Simulation summary

## Bi<sub>6</sub>MnSe<sub>10</sub> in R-3m, No. 166
r2SCAN+rVV10 and PBEsol+U results
static dielectric constant: 53.2

## Ag<sub>2</sub>V<sub>2</sub>O<sub>7</sub> in C2/m, No. 12
r2SCAN and HSE06 results
static dielectric constant: 12.3

## Ca<sub>2</sub>InGaO<sub>5</sub> in Cmc2<sub>1</sub>, No. 36
DFT-r2SCAN results
static dielectric constant: 11.5

## (UO<sub>2</sub>)<sub>2</sub>(C<sub>2</sub>O<sub>4</sub>)(OH)<sub>2</sub>·2H<sub>2</sub>O in P-1, No. 2
r2SCAN and r2SCAN+rVV10 results
static dielectric constant: 6.4

## Rb<sub>2</sub>CuCl<sub>4</sub> in Cmce, No. 64
r2SCAN+rVV10 and HSE06 results
static dielectric constant: 6.0

## MnSO<sub>3</sub> in P2<sub>1</sub>/c, No. 14
r2SCAN+U and HSE06 results
static dielectric constant: 7.2

## Sr<sub>3</sub>Al<sub>2</sub>N<sub>4</sub> in Pnna, No. 52
DFT-r2SCAN results
static dielectric constant: 20.2

## ZrF4 in P42/m
DFT-r2SCAN results
static dielectric constant: 11.0

## CuGeO<sub>3</sub> in P2<sub>1</sub>/c, No. 14
r2SCAN and HSE06 results
static dielectric constant: 10.8

## Ba<sub>2</sub>Si<sub>3</sub>O<sub>8</sub> in P2<sub>1</sub>, No. 4
DFT-r2SCAN results
static dielectric constant: 8.3
lab value: Ba2Si3O8 (P21/c): static permittivity = 8.2 (polycrystal, 98.6% dense, Hakki-Coleman resonator)

## AgScP<sub>2</sub>O<sub>7</sub> in C2, No. 5
DFT-r2SCAN results
static dielectric constant: 10.3

## AgZn<sub>2</sub>InS<sub>4</sub> in I-42m, No. 121
DFT-r2SCAN results
static dielectric constant: 9.2

## HfTi<sub>2</sub>Pd<sub>4</sub>Sb<sub>4</sub> in I-42m, No. 121
DFT-r2SCAN results
static dielectric constant: 22.9

## monoclinic WO3 in P21/c
DFT-r2SCAN results
static dielectric constant: 86.7
lab value: static permittivity = 300

## Sr<sub>2</sub>TaN<sub>3</sub> in C2/c, No. 15
DFT-r2SCAN results
static dielectric constant: 14.1

## MnGaAlSe<sub>4</sub> in I-4, No. 82
r2SCAN+rVV10 and HSE06 results
static dielectric constant: 8.4

## Al2VO5 in Cmcm
r2SCAN+U and HSE06 results
static dielectric constant: 17.2

## SrCaS<sub>2</sub> in P4/nmm, No. 129
r2SCAN and r2SCAN+rVV10 results
static dielectric constant: 11.0

## Ruddlesden–Popper Sr<sub>4</sub>Cr<sub>3</sub>O<sub>10</sub>
r2SCAN+U and HSE06 results
static dielectric constant: 30.8

## SrZnOSe in P6<sub>3</sub>mc, No. 186
DFT-r2SCAN results
static dielectric constant: 10.4

## rock salt BaO
DFT-r2SCAN results
static dielectric constant: 59.3
lab value: static permittivity = 34 (dielectric measurement up to radio frequencies)

## SrPtWO<sub>6</sub> in P312, No. 149
DFT-r2SCAN results
static dielectric constant: 13.7

## Rb<sub>3</sub>W<sub>2</sub>Cl<sub>9</sub> in P6<sub>3</sub>/mmc, No. 194
r2SCAN+U+rVV10 and HSE06 results
static dielectric constant: 6.0

## SnBrCl in Pnma, No. 62
r2SCAN and r2SCAN+rVV10 results
static dielectric constant: 40.0